Computed values

cubic AlV$_{4}$Te$_{8}$ (F$\bar{4}$3m, cubic) / SevenNet-l3i5 (machine-learned potential) / formation energy -0.4 eV/atom
monoclinic B$_{3}$NPAs (Cm, monoclinic) / GGA-PBEsol / formation energy -0.1 eV/atom
monoclinic ordered Cs$_{0.5}$Na$_{1.5}$S (C2/m, monoclinic) / PBE+D4 (remark: doubtful: it includes the strain energy of another functional's geometry) / formation energy -1.1 eV/atom
orthorhombic SnSrO$_{3}$ (Cmcm, orthorhombic) / MACE-MPA-0 (machine-learned potential) / formation energy -2.3 eV/atom
cubic IrSi (P2$_{1}$3, cubic) / LDA (remark: doubtful: it includes the strain energy of another functional's geometry) / formation energy -0.6 eV/atom [observed: IrSi (Pnma): formation enthalpy = -127.6 kJ/mol (powder, high-temperature mixing calorimetry)]
tetragonal NiCoW$_{2}$ (P4/mmm, tetragonal) / GGA-PBEsol (remark: not the ground state) / formation energy 0.2 eV/atom
Nb2W3C2N3 (Pm) / LDA / formation energy -0.8 eV/atom
trigonal Ga$_{2}$NSb (P3m1, trigonal) / r²SCAN / formation energy -0.1 eV/atom